DFT results

According to PBEsol, monoclinic NiAlF5 in C2/m, monoclinic (-0.8% biaxial strain in the (001) plane) has a longest Al–X distance (X = first-shell neighbor) of 1.836 Å and a strain along the (001) plane normal of 0.168 %.
At the SevenNet-l3i5+D3(BJ) (machine-learned potential) level, marcasite-type RuAs2 in Pnnm, orthorhombic (+3% biaxial strain in the (001) plane, other dimensions held) shows a strain-induced change in total energy of 39.91 meV/atom and a ⟨σ∥⟩ (tension positive) of 11.79 GPa.
According to optB88-vdW, cubic Mg4PbSiO8 in F-43m, cubic has a conduction-band effective mass of 0.22 m_0.
According to HSE06@PBE, orthorhombic InAl2Sb3 in Imm2, orthorhombic has a calculated smallest valence-to-conduction band gap at the same k-point of 1.493 eV.
At the HSEsol level, tetragonal SbOCl3 in P42/mnm, tetragonal (at 1.5 GPa) shows a calculated smallest valence-to-conduction band gap at the same k-point of 2.930 eV.
According to PBEsol, rhombohedral In2PSb in R-3m, rhombohedral has a formation energy per atom of 0.0 eV per atom.
At the PBE level, rhombohedral Hf3Ti2N5 in R-3m, rhombohedral shows a unit-cell edge length a of 3.148 Å, a cell parameter along the c axis of 38.09 Å, a ρ of 10.68 g/cm³, an average nearest-neighbor distance of 2.204 Å, a minimum first-shell distance around Ti of 2.179 Å and a longest Ti–X distance (X = first-shell neighbor) of 2.198 Å.
According to HSEsol, Zn3SeTe2 in Cmc21 has a calculated band gap of 1.8 eV.
At the PBE level, cubic Ba2TaTiO6 in Fm-3m, cubic shows a formation energy per atom of -3.1 eV per atom.
According to PBE, Ti7IrSi8 in Pm (-1% biaxial strain in the (001) plane) has a calculated band gap of 0.0 eV.
At the PBE level, cubic LaPbAlSnO6 in F-43m, cubic shows a conduction-band effective mass of 0.38 m_0.
According to r²SCAN, trigonal SrZrI2 in P-3m1, trigonal (remark: doubtful: it includes the strain energy of another functional's geometry) has a formation energy per atom of -0.7 eV per atom.
At the SevenNet-0 (machine-learned potential) level, tetragonal SbGa2P3 in I-4m2, tetragonal (remark: doubtful: the cell is unstable against strain in DFT) shows an elastic modulus C11 of 89.89 GPa, an elastic modulus C12 of 38.50 GPa, an elastic modulus C13 of 52.22 GPa, an elastic modulus C33 of 97.91 GPa and an elastic modulus C44 of -3.74 GPa.
At the r2SCAN+rVV10 level, monoclinic WMoS3Se in Cm, monoclinic (+0.75% biaxial strain in the (100) plane) shows a directionally averaged hole effective mass (harmonic mean) of 0.720 m_0.
According to PBE, PbMg2Se3 in P-3m1 has a volume of 24 Å³ per atom.
At the LDA level, As in Cmce shows a volume of 22 Å³ per atom. In experiments on it, the volume is 22.13 Å³/atom (diffraction).